Simulation summary

| Compound | Space group | System | Functional | Remark | Result | measured |
|---|---|---|---|---|---|---|
| Zn4InScO7 | P63/mmc | +3% biaxial strain in the (0001) plane | PBE | - | energy relative to the unstrained cell 17.49 meV/atom; mean in-plane stress, positive in tension 7.043 GPa | - |
| MgZnSbI | P3m1, no. 156 | - | SevenNet-0 (machine-learned potential) | doubtful: it relaxed to a cell whose proportions differ from the given one's by over 8% | bulk modulus 33 GPa | - |
| AgCuN | P6$_{3}$/mmc, no. 194 | - | PBEsol | - | density 8.218 g/cm³; mean distance to the nearest neighbour 2.175 Å; lattice constant a 3.241 Å; lattice constant c 8.235 Å; mean distance from the Cu site to its 3 nearest neighbours 1.871 Å | - |
| Cd$_{6}$S$_{2}$SeTe$_{3}$ | Cm, no. 8 | (001)-plane biaxial strain: -2% | PET-MAD-S 1.6 (machine-learned potential) | - | energy relative to the unstrained cell 4.313 meV/atom; mean in-plane stress, positive in tension -1.166 GPa | - |
| BaSrTi2O6 | I4mm | +3% uniaxial strain along [100] | GLLB-SC | - | calculated smallest direct gap 3.787 eV | BaSrTi2O6 (alloy, Pm-3m): smallest direct gap 3.96 eV (film, optical transmittance) |
| W3ReS4Se4 | P3m1 | at 4 GPa | GFN1-xTB (tight binding) | - | volume 16.9 Å³ per atom | - |
| PtPdSi$_{2}$ | P2$_{1}$/m, no. 11 | (001)-plane biaxial strain: -3% | MACE-MPA-0 (machine-learned potential) | - | volume 14.5 Å³ per atom | - |
| ordered Hg$_{0.5}$Zn$_{0.5}$S$_{0.5}$Se$_{0.5}$ | R3m, no. 160 | -3.6% [0001] uniaxial strain | PET-OMAD-S (machine-learned potential) | - | lowest optical phonon at the zone centre (negative if imaginary) 29.41 cm⁻¹ | - |